Task: estimate the DFT-PBEsol result for ZnNbVO6 (#8).
Answer: volume 12 Å³ per atom

As measured, ZnS (P63mc) has a volume of 19.81 Å³/atom (diffraction).
Task: estimate the optB86b-vdW result for wurtzite ZnS (P63mc).
Answer: volume 20 Å³ per atom